Compound  Space group  System  measured  Method  Remark  Result
FePd2PtNi4  P4mm  +0.75% uniaxial strain along [001]  -  DFT (PBE)  -  atomic volume 12.9 A^3/atom
TiO2 (titanium(IV) oxide)  P3121  -  TiO2 (P42/mnm): volume = 10.41 Å³/atom (diffraction)  GFN1-xTB (tight binding)  -  atomic volume 17.0 A^3/atom
Sn2V2S7Se  Cm  nonmagnetic calculation  -  DFT (PBE)  -  calculated VBM–CBM gap 0.00 eV
InFeO3  R32  at a pressure of 4 GPa  -  HSE06 hybrid DFT  -  calculated minimum direct energy gap 3.811 eV; largest on-site spin moment 3.969 μ_B
FeRuBi2O6  C2/m  at a pressure of 3 GPa  -  LAK  -  electronic density of states near the Fermi level (within about 0.2 eV) 0.261 states/eV per atom; electron spin polarization in an energy window around EF -97.89 %; largest on-site spin moment 4.077 μ_B
SnZrSSe3  Pm  -  -  r2SCAN+D3(BJ)  -  ΔEf -1.01 eV/atom
CrTaN2  P-6  -  -  PET-OMat-S (machine-learned potential)  without LO-TO splitting  ω_max(Γ) 692 1/cm
Ti3TaSi4  Pmmm  -1% strain applied along the [001] axis  -  PET-OMat-S (machine-learned potential)  -  atomic volume 15.0 A^3/atom
MoWSe2Te2  P3m1  uniaxially strained by +1.5% along [11-20], zero transverse strain  -  DFT-LDA  -  direction-averaged hole mass mh (harmonic mean) 1.057 m₀
BiCa2Cl  P3m1  -  -  DFT (PBEsol)  -  ΔEf -1.38 eV/atom
TaNb3As2Bi2  Pmm2  +3% strain applied along the [001] axis  -  DFT (PBEsol)  -  atomic volume 20.0 A^3/atom
Ta6Ti  R-3  -  -  PET-OMat-S (machine-learned potential)  -  lowest zone-centre optic mode frequency (negative when imaginary) 60.74 1/cm
Zn2NiMn  P4/mmm  -  -  DFT (PBE)  -  atomic volume 12.9 A^3/atom
In2YN3  C2/c  biaxially strained by -1.5% in the (001) plane  -  PBE0@PBE  -  calculated VBM–CBM gap 2.55 eV
fcc aluminium  -  -  shear modulus = 27 GPa (fcc), Young's modulus = 70 GPa (thin rod), C11 = 106.75 GPa (single crystal, 298 K), C12 = 61 GPa (fcc, single crystal, 298 K)  revPBE  -  electronic DOS g(EF) 0.421 states/eV per atom; avg. Fermi velocity vF 14.32 10⁵ m/s; GH 27.43 GPa; modulus of elasticity (Hill average) 73.54 GPa; elastic stiffness c11 108.2 GPa; elastic stiffness c12 61.15 GPa
V2PBr  Amm2  -  -  HSE06 hybrid DFT  -  total magnetic moment per atom 0.00 Bohr magnetons per atom
Al12MoWTi2  I4/mmm  -  -  DFT (PBE)  -  electronic density of states near the Fermi level (within about 0.4 eV) 0.342 states/eV per atom
PbZnO2  P4mm  -  -  rev-vdW-DF2  -  elastic stiffness c33 21.26 GPa; elastic stiffness c44 8.53 GPa
Nb2TaN3  P-3m1  -  -  DFT (PBE)  doubtful: it includes the strain energy of another functional's geometry  ΔEf -0.94 eV/atom
Pt4SiPb3  Pm  -  -  r2SCAN meta-GGA  -  atomic volume 20.7 A^3/atom
NbSSe  P63mc  on the lattice of MoSSe  -  PBE+D3(BJ)  -  elastic stiffness c33 90.80 GPa; elastic stiffness c44 3.13 GPa; νH 0.353
ordered Sn0.25Ge0.75Te  Cm  -  -  DFT (PBE)  -  calculated VBM–CBM gap 0.20 eV
AlFeMnSb  P21  -1.5% strain applied along the [001] axis  -  DFT (PBE)  -  total magnetic moment per atom 0.81 Bohr magnetons per atom
ZnCdSeTe  P3m1  under biaxial strain of +2.25% in the (11-20) plane, other dimensions fixed  -  DFT-LDA  -  me* 0.06 m₀